* CaYO4B (Pnma), (210) surface: r²SCAN ionisation energy 5.68 eV
* Na2C2O4 (P21/c): r²SCAN ΔE_f -1.65 eV/atom [measured: formation enthalpy = -1323 kJ/mol (powder, 298.15 K, solution calorimetry)]
* scandium zirconate (Sc4Zr3O12) (R3), (0001) surface: r²SCAN surface energy σ 1.04 J/m²
* Nb2TiZnO8 (C2/c): r²SCAN shear modulus 70.8 GPa, elastic modulus 188 GPa
* SnBeAsP (Cc): r²SCAN largest eigenvalue of κ_lat (r2SCAN, phonon BTE, T = 300 K) 29.37 W/m-K
* Hf2Ta2C3 (C2/m): r²SCAN ω_p,mid/ω_p,max (principal values) 0.77, flat-surface solar absorptance 49 %, T_vis (daylight, 10 nm thick film) 29 %, Q_LSP (−ε′/ε″) at 633 nm 0.00, R at 633 nm 48 %, reflectance contrast between polarisations at 633 nm 5 points
* ordered Mg0.5Cd0.25Zn0.25S (I-42m): r2SCAN+rVV10 volumetric mass density 3.32 g/cm³, decomposition energy ΔE_d (compound minus competing phases) 35 meV atom⁻¹, energy of cohesion 3.61 eV/atom
* W2CuYO8 (P2/c): the Bethe-Salpeter equation for an X-ray absorption spectrum (on r2SCAN's bands) (remark: at one of O's 4 sites) X-ray absorption cross section at the first maximum of the oxygen K edge from the Bethe–Salpeter equation 2.06 Mb
* BiGeTe3 (R-3): r2SCAN+rVV10 volumetric mass density 6.51 g/cm³, decomposition energy ΔE_d (compound minus competing phases) -30 meV atom⁻¹, energy of cohesion 3.02 eV/atom
* TaHfSrNaO6 (Pc): r²SCAN volumetric mass density 7.34 g/cm³, decomposition energy ΔE_d (compound minus competing phases) -3 meV atom⁻¹, energy of cohesion 6.70 eV/atom
* TlAsO2 (Pca21): r2SCAN+rVV10 ΔE_f -1.17 eV/atom
* strontium orthoborate (Sr3(BO3)2) (R-3c), (0001) surface: r²SCAN surface energy σ 0.60 J/m²
* Hf5Sc5Ge6 (Amm2), (231) surface: r²SCAN surface energy σ 1.61 J/m²
* Be4Te3Se (P-43m), temperature: 300, mass of: Be, mass: 1.0: Boltzmann equation in r2SCAN+rVV10, with Be's mass set to 1 average lattice thermal conductivity at 300 K (BTE, r2SCAN) with the atomic mass of one element changed 67.75 W/m-K, lattice thermal conductivity along the most conductive direction at 300 K (BTE, r2SCAN, atomic mass of one element changed) 67.75 W/m-K, lattice thermal conductivity along the least conductive direction at 300 K (BTE, r2SCAN, one element's atomic mass modified) 67.75 W/m-K, lattice thermal conductivity anisotropy κ_max/κ_min at 300 K with one element's mass changed (BTE, r2SCAN) 1.00, isotopically pure average lattice thermal conductivity at 300 K (r2SCAN, BTE, one element's mass changed) 132.66 W/m-K, mean phonon Γ/ω at 300 K (r2SCAN BTE, atomic mass of one species altered) 0.20 %
* Ru4Ti3Si (Im-3m): r²SCAN current spin polarization P (majority minus minority) 0.00 %, minimum directional plasma frequency 3.10 eV, highest Drude plasma frequency along any direction 3.10 eV, ρλ product 36.4 10⁻¹⁶ Ω m², (ρλ)_min (best transport axis) 36.4 10⁻¹⁶ Ω m², ρλ along the worst axis 36.4 10⁻¹⁶ Ω m²
* ZnBeSe2 (I-42d): r²SCAN aa component of the lattice thermal conductivity tensor at 300 K (BTE with r2SCAN force constants) 17.72 W/m-K, r2SCAN lattice thermal conductivity κ_L in the b direction at 300 K from the phonon Boltzmann equation 17.72 W/m-K, lattice thermal conductivity along the c axis at 300 K (BTE, r2SCAN) 18.11 W/m-K, mean free path above which phonons carry half of the heat at 300 K (Boltzmann transport, r²SCAN) 171.6 nm, average LTC at 300 K excluding isotope scattering, from r2SCAN Boltzmann transport calculations 19.12 W/m-K, 4-phonon to total scattering rate ratio for heat-carrying modes (phonon BTE, r2SCAN, 300 K) 7.9 %
* IrHfBa2O6 (Fm-3m): r²SCAN ΔE_f -2.75 eV/atom
* LaV3O9 (P21/m): HSE06+D3 magnetization M 0.00 μB per atom
* CsTbTe4 (P4/nbm), (112) surface: r²SCAN surface energy σ 0.35 J/m²
* AgCd2AlTe4 (I-42m), temperature: 300, bands: hse06, carriers: electrons, doping: 19: perturbation theory (r2SCAN) ε_∞ used in AMSET 7.5
* strontium zinc oxide (SrZnO2) (Pnma): r²SCAN magnetization M 0.00 μB per atom
* polar orthorhombic hafnium oxide (Pca21): the Bethe-Salpeter equation (on r2SCAN's bands) E_b^BSE (lowest singlet exciton) 0.721 eV, ΔE_ST 55.8 meV, f_osc (first bright exciton, optimal polarization) 1.7 per nm³, total oscillator strength f_tot of the first bright exciton 0.58 per nm³, E(first non-dark singlet) − E(S_1) 10 meV, energy of the first bright exciton relative to the lowest singlet exciton 10 meV
* Ta5W2 (R-3m): Ziman's formula (on r2SCAN's electron-phonon coupling, with PBEsol's spin-orbit correction) temperature coefficient of the phonon-limited resistivity at 300 K (r2SCAN, with any spin-orbit correction) 0.356 % per K
* AlYSe3 (Pm): HSE06 calculated smallest direct band-gap energy E_g,dir 2.61 eV, calculated electronic band gap E_g with SOC included 2.45 eV, volumetric mass density 4.11 g/cm³, decomposition energy ΔE_d (compound minus competing phases) 15 meV atom⁻¹
* Al3CuCo (P3m1): r²SCAN shear modulus 94 GPa, elastic modulus 230 GPa
* VMgO3 (Cmcm): r²SCAN (remark: without scattering by spins) aa component of the lattice thermal conductivity tensor at 300 K (BTE with r2SCAN force constants) 13.81 W/m-K, r2SCAN lattice thermal conductivity κ_L in the b direction at 300 K from the phonon Boltzmann equation 10.27 W/m-K, lattice thermal conductivity along the c axis at 300 K (BTE, r2SCAN) 13.95 W/m-K, average LTC at 300 K excluding isotope scattering, from r2SCAN Boltzmann transport calculations 12.75 W/m-K, largest eigenvalue of κ_lat (r2SCAN, phonon BTE, T = 300 K) 13.95 W/m-K
* hafnium pentatelluride (HfTe5) (Cmcm), (010) surface: r2SCAN+D4 work function Φ 4.48 eV
* K2Sb4S7 (C2/c): DD-r2SCANH with spin-orbit coupling E_g^dir − E_g (DD-r2SCANH) 0.22 eV
* KSi3As3 (Pbam): r²SCAN r2SCAN high-frequency relative permittivity 7.54
* zinc-blende CoO (F-43m): harmonic phonons (r2SCAN, with PBEsol+U's Born charges) upper-to-lower edge frequency ratio of the lowest phonon band gap (r2SCAN, 1 if no gap) 1.62, C_V per unit volume at 298 K (r²SCAN, harmonic) 2.903 MJ/(m³·K)
* Nb2ZrN2 (R-3m): r²SCAN root-mean-square band velocity at E_F 5.75 10⁵ m/s, plasma frequency for light polarized along a 5.39 eV, plasma frequency along the b axis 5.39 eV, unscreened plasma frequency along c 5.16 eV
* chalcopyrite zinc silicon arsenide, temperature: 600, bands: hse06, doping: 20: Boltzmann transport with scattering in proportion to the density of states (r2SCAN's bands fitted to HSE06's, with spin-orbit coupling) thermopower at 600 K for electron doping of 10²⁰ cm⁻³ in the DOS scattering model -129 μV K⁻¹, Seebeck coefficient at 600 K and a hole concentration of 10²⁰ cm⁻³ (scattering rate proportional to the DOS) 93 μV K⁻¹